Calculated properties

Q: What does DFT (PBEsol) give for InBAl2N4 (P3m1) (remark: doubtful)?
A: The static ε_r is 23.9.

Task: estimate the DFT (PBEsol) result for monoclinic ordered In0.25Ga0.125Al0.625N (#8).
Answer: static ε_r 10.0

Q: What does DFT (PBEsol) give for PbFCl-type BaFI?
A: The static ε_r is 9.7.
Measurements on it find a static permittivity of 8.8.

Q: What does DFT (PBEsol) give for rhombohedral KLiTlP (#160) (remark: doubtful)?
A: The static ε_r is 15.5.

Task: estimate the DFT (PBEsol) result for rhombohedral BaCaPBr (#166).
Answer: static ε_r 11.6

Q: What does DFT (PBEsol) give for trigonal ordered Hg0.25Zn0.75S (#156) (-1% biaxial strain in the (0001) plane) (remark: doubtful)?
A: The static ε_r is 11.2.

Task: estimate the DFT (PBEsol) result for Rb2CdTiO4 (I-4).
Answer: static ε_r 12.9

Q: What does DFT (PBEsol) give for trigonal SrPb2Te3 (#164) (remark: doubtful)?
A: The static ε_r is 45.0.

Task: estimate the r2SCAN meta-GGA result for monoclinic calcium pyrophosphate (Ca2P2O7) (#12).
Answer: static ε_r 7.2
When Ca2P2O7 (α, P21/c) is measured, the static permittivity is 7.8 (ceramic, microwave frequency).

Task: estimate the DFT (PBEsol) result for tetragonal NaMgSb (#129) (+2% uniaxial strain along [110]) (remark: doubtful).
Answer: static ε_r 17.7

Task: estimate the DFT (PBEsol) result for rhombohedral SbScO3 (#160).
Answer: static ε_r 12.8

Q: What does DFT (PBEsol) give for orthorhombic YSc2InN4 (#47) (remark: doubtful)?
A: The static ε_r is 158.6.